{"formula": "Sn2S3Te", "sg": "C2, #5", "xc": "DFT-r2SCAN", "me* [m₀]": 0.35}
{"formula": "Nb6InMg", "sg": "P-4m2, #115", "case": "2 + 2 superlattice", "xc": "DFT-PBEsol", "computed energy gap [eV]": 0.00}
{"formula": "BaSrPt2As2", "sg": "P-6m2", "case": "2 + 2 superlattice", "xc": "DFT (LDA)", "heat of formation [eV atom⁻¹]": -1.01}
{"formula": "SnHf2SiO8", "sg": "I-4m2, #119", "xc": "DFT-r2SCAN", "computed energy gap [eV]": 4.18}
{"formula": "ZrHfS2TeSe", "sg": "P3m1, #156", "case": "2 + 2 superlattice", "xc": "PBE+D3(BJ)", "heat of formation [eV atom⁻¹]": -1.39}
{"formula": "InSbSeTe2", "case": "2D slab", "xc": "DFT (LDA)", "remark": "doubtful", "electron affinity χ [eV]": 5.11}
{"formula": "InAuSe2", "case": "2D slab, two layers, parallel, Au over Se", "xc": "PBE+D3", "N(E) within ~0.2 eV of EF [states/eV per atom]": 0.148}
{"formula": "Ga2AlBP4", "sg": "Pm", "xc": "DFT-r2SCAN", "computed energy gap [eV]": 0.98}
{"formula": "Hg2Cd2K3CsSb4", "sg": "P2/m, #10", "case": "2 + 2 superlattice", "xc": "DFT-PBE", "cell volume per atom [Å³/atom]": 37.9}
{"formula": "In6N2P2SbAs", "sg": "P3m1, #156", "case": "2 + 2 superlattice", "xc": "PET-OMat-S (machine-learned potential)", "heat of formation [eV atom⁻¹]": 0.08}
{"formula": "Hf3ZrSiCN2", "sg": "P1", "case": "2 + 2 superlattice", "xc": "DFT-PBEsol", "cell volume per atom [Å³/atom]": 13.9}
{"formula": "Pb4GeCSn2", "sg": "P-4m2, #115", "case": "3 + 3 superlattice", "xc": "DFT-PBEsol", "mass per unit volume [g/cm3]": 7.707, "average nearest-neighbour interatomic distance [Å]": 2.654, "lattice constant a [Å]": 4.292, "c [Å]": 40.38, "average distance from Ge to its 4 nearest neighbors [Å]": 2.715, "average distance from C to its 4 nearest neighbors [Å]": 2.436}
{"formula": "Ge2SnSiO8", "sg": "P1, #1", "case": "1 + 1 superlattice", "xc": "DFT-PBEsol", "Debye temperature derived from elastic moduli [K]": 294.8}
{"formula": "GaInSSe", "case": "2D slab, two layers, turned 180°, Se over Ga", "xc": "revPBE+D3(BJ)", "electron affinity χ [eV]": 4.48}
{"formula": "Sc4GaYN6", "sg": "P2/m, #10", "case": "1 + 1 superlattice", "xc": "DFT-PBE", "average distance from Y to its 6 nearest neighbors [Å]": 2.343, "average distance from Ga to its 6 nearest neighbors [Å]": 2.280}
{"formula": "GaAlPAs", "sg": "P-4m2, #115", "case": "2 + 2 superlattice", "xc": "GFN1-xTB (tight binding)", "cell volume per atom [Å³/atom]": 22.2}
{"formula": "InY2N3", "sg": "Immm, #71", "xc": "DFT-PBE", "lattice constant a [Å]": 3.441, "unit-cell parameter b [Å]": 4.882, "c [Å]": 10.16, "mass per unit volume [g/cm3]": 6.509, "average nearest-neighbour interatomic distance [Å]": 2.411, "average distance from In to its 6 nearest neighbors [Å]": 2.432}
{"formula": "Co2Pt3PdNi2", "sg": "Pmm2", "xc": "DFT-r2SCAN", "N(E) within ~0.4 eV of EF [states/eV per atom]": 0.941, "spin polarization near EF [%]": -61.27, "largest single-site spin moment (m_max) [μB]": 2.236}
{"formula": "CdHg2Zn3Se3S3", "sg": "Cm", "case": "1 + 1 superlattice", "xc": "MACE-MPA-0 (machine-learned potential)", "cell volume per atom [Å³/atom]": 25.0}
{"formula": "NbTaLi2N2Cl2", "sg": "P3m1, #156", "case": "2 + 2 superlattice", "xc": "DFT-PBEsol", "cell volume per atom [Å³/atom]": 13.3}
{"formula": "PdPtTe2Se2", "sg": "P2/m, #10", "case": "1 + 1 superlattice", "xc": "DFT-PBEsol", "N(E) within ~0.4 eV of EF [states/eV per atom]": 0.405}
{"formula": "Mo2WNbC2Si2", "sg": "P3m1, #156", "case": "1 + 1 superlattice", "xc": "DFT-PBEsol", "N(E) within ~0.4 eV of EF [states/eV per atom]": 0.541}
{"formula": "PbTlI3", "sg": "Cmcm, #63", "xc": "MACE-MPA-0 (machine-learned potential)", "heat of formation [eV atom⁻¹]": -0.82}
{"formula": "AlNaS2", "sg": "P3m1, #156", "xc": "DFT-PBEsol", "remark": "doubtful: it includes the strain energy of another functional's geometry", "heat of formation [eV atom⁻¹]": -0.96}
{"formula": "HfGeSi4C6", "sg": "P3m1", "case": "2 + 2 superlattice", "xc": "DFT-PBE", "hole eff. mass (directional harmonic avg.) [m₀]": 0.644}
{"formula": "LiLaCdSbAs", "sg": "Pmmm", "case": "1 + 1 superlattice", "xc": "DFT-r2SCAN", "N(E) within ~0.4 eV of EF [states/eV per atom]": 0.344}
{"formula": "HfZrSe2Te2", "sg": "Cm", "case": "1 + 1 superlattice", "xc": "DFT (LDA)", "N(E) within ~0.4 eV of EF [states/eV per atom]": 0.231}
{"formula": "SnSb", "sg": "P6/mmm, #191", "case": "2 + 2 superlattice", "xc": "SevenNet-0 (machine-learned potential)", "cell volume per atom [Å³/atom]": 28.9, "measured": "SnSb (Fm-3m): volume = 28.79 Å³/atom (diffraction)"}
{"formula": "SnBiPtPd", "sg": "P-6m2, #187", "case": "4 + 4 superlattice", "xc": "DFT-PBE", "remark": "doubtful: the k-mesh, or the interpolation on it, may be too coarse", "N(E) within ~0.4 eV of EF [states/eV per atom]": 0.474}
{"formula": "AlVScAs", "sg": "Pmn21, #31", "xc": "DFT (LDA)", "remark": "doubtful: it includes the strain energy of another functional's geometry", "heat of formation [eV atom⁻¹]": -0.50}
{"formula": "ScSbTe3", "case": "2D slab, two layers, turned 180°, Te over Sb", "xc": "PET-MAD-S 1.6+D3(BJ) (machine-learned potential)", "interlayer binding energy of the bilayer [J m⁻²]": 0.386}
{"formula": "Mo2W2S4Se3Te", "sg": "Pm", "case": "2 + 2 superlattice", "xc": "rev-vdW-DF2", "hole eff. mass (directional harmonic avg.) [m₀]": 0.982}